Simulation summary

The Bi_{Zn} defect (site 2 of 4) in rhombohedral MgZn4SSe4 [R3m, rhombohedral] (1 in every 12 substituted) was studied in DFT (PBEsol), where its net spin moment of the cell equals 0.999 μB and its largest spin moment on one atom equals 0.208 μB.
Within RPBE, the (11-20) surface of Zn2SSe [R3m] (5.8 Å film) is found to have an electron affinity of 3.44 eV.
orthorhombic In4AlGaP4As2 [C222, orthorhombic] was studied in DFT (PBEsol), where its volume equals 24.4 Å³/atom.
N substituting for O (7-fold site) in Cs2RbTaO8 [I-42m] (1 in 16) was studied in SevenNet-0+D3(BJ) (machine-learned potential), where its substitution energy equals 2.66 eV.
The (0 0 1) surface plane of orthorhombic barium iodide (10.8 Å thick) was studied in SevenNet-0+D3(BJ) (machine-learned potential), where its surface energy equals 0.27 J/m2.
Within DFT (PBEsol), the (0 0 1) surface plane of monoclinic Ta6Mo [C2/m, monoclinic] (21.7 Å thick) is found to have a density of states within about 0.2 eV of the Fermi level of 1.091 states/eV per atom.
The (0 0 1) surface plane of cubic SnOS [P213, cubic] (11.5 Å thick) was studied in DFT (PBE), where its calculated band gap equals 1.06 eV.
Within PBE+D3, a sheet of rhombohedral Sb2Te3 (antimony telluride) [R-3m, rhombohedral] (2 monolayers) is found to have an ionization energy of 4.71 eV.
Within DFT-LDA, a sheet of TaWS3Se (remark: doubtful) is found to have a work function of 5.85 eV.
The (0 0 1) surface plane of orthorhombic CaBi2 [Cmcm, orthorhombic] (11.3 Å thick) was studied in r2SCAN+rVV10, where its work function equals 3.96 eV.
The (11-20) surface plane of trigonal Nb2C (diniobium carbide) [P-3m1, trigonal] (4.7 Å thick) was studied in DFT (PBE), where its surface energy equals 2.95 J/m2.
Within DFT (PBE), the Hg_{Al}^0 defect in tetragonal HgAl2Se4 [I41/amd, tetragonal] (simulation box of 28 atoms) is found to have a mean outward shift of the defect site's first shell of neighbours of 0.186 Å and a largest shift of a host atom of 0.225 Å.
The v_{O}^0 defect (site 1 of 2) in trirutile iron tellurate (36-atom simulation cell, with respect to the elemental phases) was studied in DFT (PBE) (remark: not the ground state), where its formation energy equals 1.73 eV.
Within HSE06 hybrid DFT, a sheet of orthorhombic W2S3Se [Pmn21, orthorhombic] (3 monolayers) is found to have a calculated smallest direct gap of 1.579 eV.
Within r2SCAN meta-GGA, the (0 1 0) surface plane of orthorhombic WMoO4 [Cmmm, orthorhombic] (7.0 Å thick) is found to have a density of states within about 0.2 eV of the Fermi level of 0.401 states/eV per atom.
Within DFT-LDA, a sheet of 4H-SnSe2 [P63mc] (2 layers) is found to have a calculated smallest direct gap of 0.823 eV. Experiment gives bulk SnSe2 (P-3m1) a smallest direct gap of 1.62 eV (optical measurement).
Within PET-OMAD-S (machine-learned potential), cubic Cs2BrCl [Fm-3m, cubic] is found to have a bulk modulus of 17 GPa.
monoclinic Mo3ReS4Te4 [Pm, monoclinic] was studied in PBE+D3(BJ), where its formation energy equals -0.50 eV/atom.
monoclinic YSc2Al2N5 [C2/m, monoclinic] was studied in DFT (PBEsol), where its formation energy equals -1.61 eV/atom.
Within r2SCAN meta-GGA, monoclinic Al3In3SbAs4P [Cm, monoclinic] is found to have a longitudinal speed of sound in a polycrystal of 4.884 km/s, a transverse speed of sound in a polycrystal of 2.732 km/s and an elastic Debye temperature of 305.3 K.
Within RPBE, the (0001) surface plane of beta-silicon nitride (5.9 Å thick) is found to have an ionization energy of 6.02 eV.
Within DFT (PBEsol), a (100) film of InGaAs2 (film thickness ca. 12 Å, Miller–Bravais indices {11-20} in the hexagonal parent, P substitution at the outermost As positions) is found to have an ionization energy of 5.09 eV.
Within r2SCAN meta-GGA, CuNiSn8 [C222] (remark: doubtful: the reference from which the result counts may be unsound) is found to have an energy of mixing from CuSn4 and NiSn4 in the Ccce structure of 0.788 meV/atom.
Within PET-OMAD-S (machine-learned potential), trigonal Ga2AlP3 [P3m1, trigonal] is found to have a volume of 20.2 Å³/atom.
Within DFT (PBEsol), beta-copper aluminum oxide is found to have a formation energy of -1.95 eV/atom.
Within r2SCAN meta-GGA, TaNbAsP [Imm2] is found to have a density of states within about 0.2 eV of the Fermi level of 0.133 states/eV per atom.
A sheet of MoReS3Se [Pm] (1 layer) was studied in DFT-LDA (remark: doubtful: it includes the strain energy of another functional's geometry), where its formation energy equals -0.67 eV/atom.
The (11-20) surface plane of rhombohedral InGaAsSb [R3m, rhombohedral] (6.4 Å thick) was studied in DFT (PBE), where its electron affinity equals 4.68 eV.
The (0 0 1) surface plane of monoclinic InScO3 [C2/m, monoclinic] (13.1 Å thick) was studied in DFT (PBE), where its electron affinity equals 3.67 eV.
Within DFT (PBEsol), the (1 0 0) surface plane of tetragonal BaSrTiHfO6 [I-4, tetragonal] (11.4 Å thick) is found to have a calculated smallest direct gap of 2.893 eV.
Within rVV10, C [R-3m] (remark: doubtful: the cell's symmetry or starting geometry may have kept it from a lower structure) is found to have a volume of 9.2 Å³/atom. As measured, C (Fd-3m) has a volume of 5.67 Å³/atom (303 K, diffraction).
The P_{i}^0 defect in monoclinic In3P2Sb [P2, monoclinic] (simulation box of 24 atoms) was studied in DFT (PBEsol), where its largest shift of a host atom equals 0.811 Å.